Compound; Space group; Case; Functional; Calculated energy band gap [eV]; observed
Cu2 S2 Se2 W1; Cmm2, #35; 2D sheet, layer number N = 1; DFT-HSE06; 2.25; -
Sb2 Se1 Te2; R3m, #160; 2D sheet, layer number N = 1; HSEsol; 1.12; bulk Sb2 Se1 Te2 (R-3m): band gap 0.34 eV (296 K, optical transmission)
AlNbO4; Pbcn; (010) surface, 5.6 Å film; DFT-HSE06; 5.48; -
S; P3₂21, #154; -; DFT-HSE06; 2.78; S (Fddd): band gap 2.6 eV (300 K)
SnGe; F-43m; (110) surface, 10.8 Å film, hydrogen-capped; DFT-PBEsol; 0.47; -
O2 Zr1; -; slab cut parallel to the (001) plane, ca. 8 Å thick; DFT-HSE06; 5.52; -
(112̄0) Al1 As3 Ga1 In1 surface; P3m1, #156; 8.2 Å thick layer; HSE06@PBE; 1.71; -
(101̄0) C1 Nb1 surface; P6₃/mmc, #194; 21.6 Å thick layer; DFT-r2SCAN; 0.00; bulk C1 Nb1 (NaCl type, Fm-3m): band gap 0 eV (a metal, no gap)
(101̄0) ordered Hf₀.₅Zr₀.₅ surface; R3̄m, #166; 4.5 Å thick layer; DFT-PBE; 0.00; -
(100) Mo1 N1 Ta1 surface; P4/nmm, #129; 6.1 Å thick layer; DFT-PBEsol; 0.00; -
Sb2 Te3; R3̄m, #166; 2D sheet, thickness of 3 layers; DFT-HSE06; 0.43; bulk Sb2 Te3 (rhombohedral tetradymite-type, R-3m): band gap 0.26 eV (4.2 K, tunnelling spectroscopy)
ordered InP₀.₅As₀.₅; I4̄2d, #122; -; HSE06@PBE; 0.80; -
Lu; P63/mmc; (0001) surface, 5.5 Å film; WC; 0.00; bulk Lu (P63/mmc): band gap 0 eV (a metal, no gap)
(001) monoclinic HfO₂ surface; -; 10.3 Å thick layer; DFT-PBEsol; 3.75; bulk HfO2 (monoclinic, P21/c): band gap 5.8 eV
4H-CdI₂; -; 2D sheet, thickness of 3 layers; r2SCAN+rVV10; 2.67; CdI2 (P63mc): band gap 3.2 eV (an indirect gap, at an unstated temperature, by optical absorption, on a single crystal)
Ga1 In1 Se1 Te1; R3m, #160; 2D sheet, thickness of 4 layers; HSE06@PBE; 0.63; -
vacancy-ordered double perovskite Cs2SnBr6; Fm-3m; -; HSE06@PBE; 2.47; -
cubic AlSb; -; -; PBEsol+D3; 1.16; band gap 1.63 eV (zincblende)
α-GaGeTe; -; 2D sheet, thickness of 2 layers; DFT (LDA); 0.39; -
(112̄0) I1 Si2 Y3 surface; P3̄m1, #164; 4.1 Å thick layer; DFT-PBEsol; 0.39; -
(112̄0) Cu1 S2 Sc1 surface; P3m1, #156; 7.4 Å thick layer; DFT-PBE; 1.41; bulk Cu1 S2 Sc1 (P3m1): band gap 2.05 eV (powder, diffuse reflection spectroscopy)
chalcopyrite CuGaS₂; -; -; DFT-PBE; 0.88; band gap 2.38 eV (chalcopyrite, 298 K)
(100) In1 N3 Sc2 surface; P2₁/m, #11; 16.6 Å thick layer; DFT (LDA); 0.00; -
ordered W₀.₅Mo₀.₅Se₂; Pmma, #51; -; HSE06@PBE; 1.19; W0.5Mo0.5Se2 (monolayer, P63/mmc): optical gap 1.57 eV (monolayer, 300 K, photoluminescence)
lonsdaleite (C); P63/mmc; -; PBE0@PBE; 5.05; C (phase not stated): band gap 5.2 eV
Ge2 N4 Si1; R3m, #160; -; rVV10; 1.72; -
(101̄0) Au1 Cu1 Sn2 surface; P3̄m1, #164; 7.3 Å thick layer; WC; 0.00; -
(110) chalcopyrite BeSiAs₂ surface; -; 3.8 Å thick layer; HSE06@PBE; 1.98; -
Nb1 O8 Ta1 Y2; P1, #1; -; DFT-HSE06; 4.24; -
ordered Ta₀.₇₅Nb₀.₂₅S₂; P3̄m1, #164; 2D sheet, thickness of 3 layers; rVV10; 0.00; -
Cu1 O2 Sn1; P4mm, #99; 2D sheet, thickness of 2 layers; DFT-r2SCAN; 0.00; -
(010) Bi1 Sb1 surface; P2₁/m, #11; 9.0 Å thick layer; rVV10; 0.00; -